According to r2SCAN, the (10-10) surface of Ba8Pt7ZrTe8O48 [P312] (remark: may be polar) has a surface energy of 1.4 J/m2.
According to r2SCAN, LaSn₂(131) [Cmmm] has a work function of 3.4 eV.
At the r2SCAN+rVV10 level, stannite-type CuZn₂GaS₄ shows an energy of formation of -0.8 eV/atom.
At the HSE06 level, CdGa₄Sb₄Te [R3m] shows a calculated band gap of 0.6 eV. As measured, CdGa4Sb4Te (alloy, F-43m) has a band gap of 0.8 eV (300 K, handbook value).
According to r2SCAN, PtSc₆S₄ [Cmcm] has a calculated band gap of 0.0 eV.
According to r2SCAN+U, Cu₂HgO₄ [I4₁/a] has an elongation of the equilibrium shape of 1.23, a flatness of the equilibrium shape of 1, a mean surface energy of the equilibrium shape of 1.11 J/m², a formation energy of a 5 nm particle of -0.438 eV per atom and a share of the equilibrium shape on {001} of 0.9 %.
According to r2SCAN, PaRu₂Al [P4/mmm] has a net moment of 0.0 μB/atom.
At the r2SCAN+U level, GdNiO₂ [C2/m] shows an elongation of the equilibrium shape of 1.35, a flatness of the equilibrium shape of 1.02, a share of the equilibrium shape on its main form of face of 54 %, a mean surface energy of the equilibrium shape of 0.78 J/m², a formation energy of a 5 nm particle of -2.281 eV per atom and a sphericity of the equilibrium shape of 0.84.
At the r2SCAN level, SrNd₂BeO₅(210) [Pna2₁] (remark: with the H2O and NH3 split) shows an adsorption energy of H2O on a metal or metalloid ion less that of NH3 of -0.89 eV.
At the the study of adsorption in BEEF-vdW (on RPBE's structures) level, Hf₂Si(211) [I4/mcm] shows a spread of the adsorption energy of H over BEEF-vdW's ensemble of 0.08 eV.
At the r2SCAN level, the (210) surface of V6AuAl [Pm-3] shows a work function of 4.2 eV.
At the r2SCAN+rVV10 level, C₆H₆ON₂S₂ [P2₁/c] shows an energy of formation of -0.2 eV/atom.